Crystal & Symmetry & System & Theory & Remark & Result & observed \\
\hline
Nb2O5 & Pbam & +1.5% biaxial strain in the (010) plane & PBE & doubtful & hole mass (harmonic mean over directions) 5.657 m_e & - \\
alpha-GaPO$_4$ & P3$_1$21 & (0001) biaxial strain, ε = +2% & PBE & - & theoretical smallest direct gap 4.450 eV & unstrained GaPO4 (P3121): band gap = 7.1 eV \\